Computed values

Mg₂SiO₄ (No. 164) was studied in hybrid DFT (HSE06), where its calculated E_g^dir equals 6.595 eV. As measured, Mg2SiO4 (forsterite, Pnma) has an optical gap of 7.5 eV (single crystal, onset of absorption, possibly excitonic, band gap may be higher, optical transmission). Within DFT (LDA), a sheet of HfS2 is found to have a calculated E_g^dir of 1.872 eV. Cs₂Na₂HfS₄ (No. 21) was studied in rSCAN, where its calculated E_g^dir equals 3.671 eV. Within rev-vdW-DF2, BaCu₂SiTe₄ (No. 23) (remark: doubtful: the gap is so narrow that the bands may be crossed or inverted) is found to have a calculated E_g^dir of 0.022 eV. HfTiS₃Se (No. 6) ((100)-plane biaxial strain: +1%) was studied in OFR2, where its calculated E_g^dir equals 0.446 eV. Within hybrid DFT (HSE06), Cu₂AlBSe₄ (No. 40) is found to have a calculated E_g^dir of 1.042 eV. Bi₄SSeTe₄ (No. 8) was studied in evGW0@PBEsol, where its calculated E_g^dir equals 0.983 eV. CaIn₂CdCl₆ (No. 146) was studied in DFT-PBEsol, where its calculated E_g^dir equals 3.257 eV. T-YNbO₄ ((001) biaxial strain, ε_∥ = +2%, ε_⊥ = 0) was studied in mBJ, where its calculated E_g^dir equals 4.702 eV. Experiment gives unstrained YNbO4 (monoclinic fergusonite, C2/c) a band gap of 4.55 eV (powder, UV-vis diffuse reflectance). Within HSEsol, Sr₃TiPbO₇ (No. 107) is found to have a calculated E_g^dir of 3.522 eV and a directionally averaged hole effective mass (harmonic mean) of 0.505 mₑ. Within evGW@r2SCAN, Rb₂PtC₆N₆ (No. 162) (using the K₂PtC₆N₆ cell parameters) is found to have a calculated E_g^dir of 10.36 eV. Within HISS+SOC, C₂₆H₁₀N₄O₄ (No. 2) is found to have a calculated E_g^dir of 0.835 eV. Within hybrid DFT (HSE06), CsICl₆ (No. 148) ((0001)-plane biaxial strain: -4.5%) is found to have a calculated E_g^dir of 3.378 eV, a median energy of optical transitions of 5.876 eV and a direction-averaged in-plane stress σ_ip (positive for tension) of -0.692 GPa. Pb2Hf2ZrO8 (C2/m) was studied in DFT (r2SCAN), where its calculated E_g^dir equals 3.965 eV. PbNb₂O₆ (No. 51) was studied in DFT-PBEsol, where its calculated E_g^dir equals 2.446 eV. Within DFT-PBEsol, KAgPtF₆ (No. 149) is found to have a calculated E_g^dir of 2.083 eV. Within DD-RSH-CAM, C₁₈H₁₀S₄ (No. 2) (external pressure of 6 GPa) is found to have a calculated E_g^dir of 1.295 eV. C₁₁H₁₇NO₃ (No. 1) (uniaxial ε_[001] = +1.5%, ε_⊥ = 0) was studied in DD-r2SCANH, where its calculated E_g^dir equals 7.829 eV. Mg₃Zn₃S₂Se₄ (No. 156) (external pressure of 1 GPa) was studied in DFT-PBEsol, where its calculated E_g^dir equals 1.772 eV. Within hybrid DFT (HSE06), Ba2LaTaO6 (C2/m) is found to have a calculated E_g^dir of 5.180 eV. wolframite-type MgWO₄ (No. 13) ((001)-plane biaxial strain: +1%) was studied in QSGW, where its calculated E_g^dir equals 6.341 eV. Experiment gives unstrained MgWO4 (wolframite, P2/c) a band gap of 4.06 eV (direct, optical absorption). Ga₇AlTe₃Se₅ (No. 156) (external pressure of 4 GPa) was studied in GLLB-SC, where its calculated E_g^dir equals 1.179 eV. Cs₂PbO₂ (No. 2) was studied in r2SCAN0, where its calculated E_g^dir equals 3.591 eV. dimorphite (As₄S₃) (external pressure of 1 GPa) was studied in PBE0, where its calculated E_g^dir equals 3.337 eV.